Computed values

compound & space group & theory & V/N [Å³ per atom] & measured \\
\hline
AuAgK$_{2}$S$_{2}$ & C2/m & r2SCAN+rVV10 & 25.8 & - \\
Zn$_{15}$Ag$_{2}$Sr$_{2}$ & R$\bar{3}$m & r²SCAN & 16.9 & - \\
Ag$_{3}$Mg$_{4}$ & I4/mmm & r²SCAN & 18.6 & - \\
Pt$_{6}$VNb & P4/mmm & r²SCAN & 15.3 & - \\
BiAlY$_{4}$ & F$\bar{4}$3m & r²SCAN & 29.2 & - \\
C6H18Cl2MnN18O4 & P3 & r2SCAN+rVV10 & 9.3 & volume = 9.85 Å³/atom (296 K, diffraction) \\
Ge3(BF4)F5 & P21/c & r2SCAN+rVV10 & 13.9 & - \\
La$_{4}$PNTe$_{2}$ & P2/m & r2SCAN+rVV10 & 27.9 & - \\
SrNaSb & P$\bar{6}$2m & r2SCAN+rVV10 & 31.5 & - \\
Rb2NaTl3I6 & C2/m & r2SCAN+rVV10 & 42.7 & - \\
rock-salt CsF & Fm-3m & r²SCAN & 27.2 & volume = 27.11 Å³/atom (diffraction) \\
AlIrNiY$_{2}$ & Imm2 & r²SCAN & 19.4 & - \\
CuTaVS4 & Imma & r²SCAN & 17.9 & - \\
SnPdNiLaAs & P4/nmm & r²SCAN & 19.9 & - \\
PuBaTl$_{2}$Br$_{8}$ & P2/m & r2SCAN+rVV10 & 35.7 & - \\
InZn$_{2}$Ir$_{2}$RhY$_{3}$ & Amm2 & r²SCAN & 19.6 & - \\